{"compound": "ordered Ge0.25Si0.75", "space_group": "R3m, #160", "method": "PBEsol", "volume [Å³/atom]": 20.8}
{"compound": "ZrSiC2", "space_group": "Pmc21, #26", "method": "PBEsol", "calculated band gap [eV]": 0.00}
{"compound": "Ta2NbN3(010)", "space_group": "Ima2, #46", "system": "4.5 Å thick", "method": "PBE", "density of states within about 0.2 eV of the Fermi level [states/eV per atom]": 0.861}
{"compound": "ordered Ge1.5Si1.5N4", "space_group": "C2, #5", "system": "neutral V_N center (site 3 of 4), supercell size: 28 atoms, reference: pure elements", "method": "PBEsol", "remark": "doubtful", "defect formation energy [eV]": 4.18}
{"compound": "Cu2Zn", "space_group": "Cmcm, #63", "method": "PBEsol", "density of states within about 0.2 eV of the Fermi level [states/eV per atom]": 0.259}
{"compound": "WMoSTe3", "space_group": "Pmc21", "method": "rev-vdW-DF2", "lattice constant a [Å]": 3.437, "lattice constant b [Å]": 5.943, "lattice constant c [Å]": 13.97, "density [g/cm³]": 8.083, "mean distance to the nearest neighbour [Å]": 2.575, "mean spacing of the layers [Å]": 6.987}
{"compound": "RbO", "space_group": "Immm", "method": "PBE", "volume [Å³/atom]": 23.8}
{"compound": "rhombohedral Sb2Se3", "space_group": "R-3m, #166", "system": "two-dimensional structure, thickness of 3 layers", "method": "rev-vdW-DF2", "ionization energy [eV]": 5.30, "experiment": "Sb2Se3 (orthorhombic, Pbnm setting, Pnma): ionisation energy 5.13 eV ((100) face, XPS valence band edge and secondary electron cut-off)"}
{"compound": "SrCa2F6", "space_group": "Immm", "system": "(110) surface, 9.8 Å film", "method": "HSE06@PBE", "calculated smallest direct gap [eV]": 8.531}
{"compound": "MoW2Se3Te3", "system": "two-dimensional structure", "method": "Stillinger-Weber (force field)", "highest zone-centre vibration of the computed cell [cm⁻¹]": 361.1}
{"compound": "4H-SiC", "space_group": "P63mc", "system": "N substituting for C (site 1 of 2), 25% N", "method": "PBEsol", "calculated widest gap near the Fermi level [eV]": 1.544, "calculated gap between filled and empty levels [eV]": 0.000, "experiment": "undoped SiC (4H, P63mc): band gap 3.1 eV (298 K)"}
{"compound": "Sc2Te3", "space_group": "R-3m", "system": "sheet, 1 layer", "method": "PBE+D3(BJ)", "calculated band gap [eV]": 0.41}